{"formula": "Zn8Te3Se5", "sg": "Cm", "xc": "rVV10", "mean electron mass [m_e]": 0.20}
{"formula": "LaSiZr", "sg": "P4/nmm", "xc": "LAK", "density of states within about 0.4 eV of the Fermi level [states/eV per atom]": 1.029}
{"formula": "Pt3Ru4", "sg": "I4/mmm", "case": "(110) facet, 3.8 Å thick film", "xc": "DFT-r2SCAN", "work function [eV]": 5.36}
{"formula": "F6HSnTl", "sg": "P1", "case": "In atom occupying a Sn lattice site (InSn), 1/4 substitution", "xc": "DFT-r2SCAN", "remark": "doubtful: it includes the strain energy of another functional's geometry", "substitution energy [eV]": 1.77}
{"formula": "BiNa3O4", "sg": "P2/c", "lab value": "band gap = 2.61 eV (monoclinic, powder)", "xc": "HSE06@PBE", "calculated band gap [eV]": 2.62}
{"formula": "La2Pd4GaAs3", "sg": "P-4m2", "case": "neutral As-on-Pd antisite (site 2 of 3), 30-atom cell, from the pure elements", "xc": "DFT-PBEsol", "defect formation energy [eV]": 1.57}
{"formula": "NbTa7", "sg": "I4/mmm", "case": "(100) facet, 11.6 Å thick film", "xc": "DFT-r2SCAN", "surface energy [J/m2]": 2.53}
{"formula": "NbPt6Sn", "sg": "P4/mmm", "case": "neutral Sn vacancy defect (VSn), calculated in a cell of 32 atoms", "xc": "HSE12s", "density of states within about 0.4 eV of the Fermi level [states/eV per atom]": 0.290}
{"formula": "Al4GaN5", "sg": "Cm", "case": "neutral Ga vacancy defect (VGa), calculated in a cell of 50 atoms", "xc": "mTASK", "net spin moment of the cell [μB]": 3.001, "largest spin moment on one atom [μB]": 0.534}
{"formula": "Au5In", "sg": "R32", "case": "Pb atom occupying an In lattice site (PbIn), 1/4 substitution", "xc": "optB88-vdW", "remark": "doubtful", "density of states within about 0.4 eV of the Fermi level [states/eV per atom]": 0.339}
{"formula": "Ta5WMo4", "sg": "P4/mmm", "case": "(110) surface, 4.5 Å film", "xc": "DFT-r2SCAN", "work function [eV]": 4.62}
{"formula": "Mg3Zr", "sg": "P6_3/mmc", "case": "neutral Zr vacancy defect (VZr), Zr-rich case, periodic cell with 24 atoms", "xc": "BEEF-vdW", "remark": "doubtful: it includes the strain energy of another functional's geometry", "defect formation energy [eV]": 0.99}